Computed values

compound & symmetry & case & functional & remark & result & measured \\
\hline
L12 HfPt3 & Pm-3m & - & r²SCAN & - & E$_{form}$ -1.15 eV per atom & HfPt3 (P63/mmc): formation enthalpy = -513 kJ/mol (298 K) \\
ordered In$_{0.5}$Ga$_{0.5}$Te & P4/mmm, #123 & under an applied pressure of 1.5 GPa & HSE06 & - & computed bandgap 0.00 eV & - \\
BiSbO$_{4}$ & Cm, #8 & - & DD-PBE0 & - & computed bandgap 4.07 eV & - \\
SiC & P$\bar{6}$m2, #187 & uniaxial strain ∥ [11$\bar{2}$0]: +1% & r²SCAN+rVV10 & - & elastic strain energy 2.100 meV per atom; uniaxial stress (+ tensile, − compressive) 4.813 GPa & - \\
Sn$_{2}$TiSrBa$_{2}$O$_{9}$ & P$\bar{3}$m1, #164 & - & GGA-PBEsol & doubtful: two programs disagree under PBEsol & static k value 47.5 & - \\
CrSi2 & Fddd & - & AM05 & without LO-TO splitting & highest phonon wavenumber at q = 0 (without LO–TO splitting) 524 cm-1 & CrSi2 (P6422): highest zone-centre phonon = 456 cm⁻¹ (single crystal, 295 K, circularly polarised Raman) \\
Ga$_{3}$La$_{4}$Si$_{5}$ & Cm, #8 & - & GGA-PBEsol & - & DOS within ~0.4 eV of E$_{F}$ 0.489 states/eV per atom; isotropic shear modulus μ (Hill approximation) 43.70 GPa; E$_{VRH}$ 111.2 GPa; Poisson's ratio (Hill) 0.272; polycrystalline longitudinal sound velocity 4.897 km s⁻¹; polycrystalline transverse sound velocity 2.741 km s⁻¹ & - \\
ordered Ge$_{0.5}$Si$_{0.5}$S$_{2}$ & I$\bar{4}$, #82 & - & PET-OMAD-S (machine-learned potential) & - & bulk modulus B 27 GPa & - \\
Mn2InGe & P4/mmm & - & HSE06 & doubtful: it relaxed to a cell whose proportions differ from the given one's by over 8% & E$_{form}$ 0.01 eV per atom & - \\
AgF & P6$_{3}$/mmc, #194 & +1.2% biaxial strain parallel to (0001) & r²SCAN & - & a 3.192 Å; length of lattice vector c 6.492 Å; volumetric mass density 7.354 g/cm³; nearest-neighbor distance averaged over all atoms 2.456 Å; shortest center-to-vertex distance in the F coordination polyhedron 2.456 Å; longest F bond length in the first coordination shell 2.456 Å & unstrained AgF (Fm-3m): density = 7.076 g/cm³ (293 K) \\
Pb2AlNbO6 & Fm-3m & - & SevenNet-l3i5 (machine-learned potential) & - & isotropic shear modulus μ (Hill approximation) 78.25 GPa; E$_{VRH}$ 203.4 GPa; elastic tensor component C$_{11}$ 253.2 GPa; elastic tensor component C$_{12}$ 127.0 GPa; elastic tensor component C$_{44}$ 90.38 GPa; Poisson's ratio (Hill) 0.299 & - \\
AlP & P4$_{2}$/mnm, #136 & constrained to the AlAs lattice & PET-OMat-S (machine-learned potential) & without LO-TO splitting & highest phonon wavenumber at q = 0 (without LO–TO splitting) 385 cm-1 & - \\
InNa$_{3}$P$_{2}$ & Ibam, #72 & -3% biaxial strain parallel to (001) & WC & - & elastic strain energy 4.935 meV per atom; ⟨σ$_{∥}$⟩ (tension positive) -1.081 GPa & - \\
Cd3Hg2S2Te3 & Imm2 & - & PET-MAD-S 1.6+D3(BJ) (machine-learned potential) & - & E$_{form}$ -0.47 eV per atom & - \\
SnLa$_{2}$MgO$_{6}$ & R$\bar{3}$, #148 & - & HSE06 & - & volumetric mass density 6.684 g/cm³; nearest-neighbor distance averaged over all atoms 2.114 Å; a 5.700 Å; length of lattice vector c 13.69 Å; mean bond length between the Sn site and its 6 nearest neighbours 2.047 Å & - \\
CdRhNiPb & F-43m & - & LDA & without LO-TO splitting & highest phonon wavenumber at q = 0 (without LO–TO splitting) 173 cm-1 & - \\
Co$_{5}$Cr & P$\bar{6}$2m, #189 & - & r²SCAN & doubtful & net spin moment 0.80 μB/atom & - \\
Pb$_{6}$S$_{3}$SeTe$_{2}$ & C2/m, #12 & - & PET-OMat-S (machine-learned potential) & - & atomic volume 30.2 A^3/atom & - \\
Cu2ZnSnS3Se & P1 & - & r²SCAN & - & E$_{form}$ -0.56 eV per atom & - \\
Ga$_{4}$GeAs$_{2}$Se & I$\bar{4}$2m, #121 & - & GGA-PBEsol & - & atomic volume 23.1 A^3/atom & - \\
Al$_{2}$Ga$_{3}$P$_{3}$N$_{2}$ & R3m, #160 & - & r²SCAN & without LO-TO splitting & highest phonon wavenumber at q = 0 (without LO–TO splitting) 627 cm-1 & - \\
La3Ga2 & I4/mmm & - & AM05 & - & DOS within ~0.2 eV of E$_{F}$ 1.073 states/eV per atom & - \\
GaYN$_{2}$ & I$\bar{4}$2d, #122 & - & MACE-MPA-0 (machine-learned potential) & - & lowest ω$_{opt}$(Γ) (< 0 if imaginary) 147.1 cm-1 & - \\
TiIrCuAl6 & P4mm & - & SCAN & - & DOS within ~0.2 eV of E$_{F}$ 0.383 states/eV per atom & - \\
HfZrCo2As2 & P-4m2 & - & r²SCAN+rVV10 & - & E$_{form}$ -0.88 eV per atom & - \\
Au$_{2}$RbAsSe$_{4}$ & I222, #23 & under an applied pressure of 1.5 GPa & HSE06 & - & computed bandgap 1.28 eV & - \\
Ti3WAl4 & C2 & - & GGA-PBEsol & - & DOS within ~0.2 eV of E$_{F}$ 0.827 states/eV per atom; isotropic shear modulus μ (Hill approximation) 47.34 GPa; E$_{VRH}$ 127.5 GPa; Poisson's ratio (Hill) 0.346; polycrystalline longitudinal sound velocity 5.884 km s⁻¹; polycrystalline transverse sound velocity 2.854 km s⁻¹ & - \\
ZnNb2B6 & P6/mmm & - & GGA-PBEsol & - & elastic tensor component C$_{33}$ 436.9 GPa; elastic tensor component C$_{44}$ 160.2 GPa; Poisson's ratio (Hill) 0.221; polycrystalline longitudinal sound velocity 8.801 km s⁻¹; polycrystalline transverse sound velocity 5.267 km s⁻¹; elastic Debye temperature θ$_{D}$ 834.2 K & - \\
Ga2AlBN4 & P-42m & - & SCAN+rVV10 & - & atomic volume 9.6 A^3/atom & - \\
MgSc2Ru & P4/mmm & - & HSE06 & without LO-TO splitting & highest phonon wavenumber at q = 0 (without LO–TO splitting) 304 cm-1 & - \\
Al$_{3}$In$_{3}$As$_{5}$Sb & Cm, #8 & - & PET-OMAD-S (machine-learned potential) & - & elastic Debye temperature θ$_{D}$ 267.0 K & - \\
paratellurite (TeO$_{2}$) & - & - & GGA-PBEsol & - & lowest ω$_{opt}$(Γ) (< 0 if imaginary) 61.96 cm-1; average high-frequency dielectric constant 6.026; directionally averaged long-wavelength refractive index 2.455; birefringence n$_{∥}$ − n$_{⊥}$ relative to the optic axis 0.167 & electronic permittivity = 5.38 (alpha, tetragonal paratellurite, single crystal, along c, 300 K, FT-IR reflectance), refractive index = 2.37 (single crystal), size of the birefringence = 0.16 (paratellurite, single crystal, at 589 nm) \\